Simulation summary

compound & symmetry & system & method & remark & result & experiment \\
\hline
CuMnAl$_4$ & P4/mmm & lattice parameters set to Ti$_4$MnCu values & SCAN+rVV10 & - & calculated E$_g$ 0.00 eV & - \\
TmMn2Ge2 & I4/mmm & +3% biaxial strain in the (110) plane & DFT-HSE06 & - & density of states within about 0.2 eV of the Fermi energy 0.228 states/eV per atom; spin polarization ratio near the Fermi energy -28.53 %; largest local magnetic moment (spin contribution) 3.759 Bohr magnetons & unstrained TmMn2Ge2 (I4/mmm): ordered moment 6.63 μB (polycrystal, for Tm, 2 K, neutron powder diffraction) \\
Cu2ZnCdGa2S6 & P1 & +2.4% biaxial strain in the (001) plane & PET-OMAD-S (machine-learned potential) & - & total energy per atom referenced to zero strain 10.05 meV per atom; average in-plane stress (σ$_{xx}$ + σ$_{yy}$)/2 (tensile > 0) 3.365 GPa & - \\
TiMoS3Se & R3m & - & GFN1-xTB (tight binding) & doubtful: it relaxed to a cell whose proportions differ from the given one's by over 8% & density of states within about 0.2 eV of the Fermi energy 0.633 states/eV per atom; G$_{VRH}$ 15.98 GPa; modulus of elasticity (Hill average) 43.61 GPa; elastic stiffness c11 135.0 GPa; elastic stiffness c12 45.69 GPa; elastic stiffness c13 16.59 GPa & - \\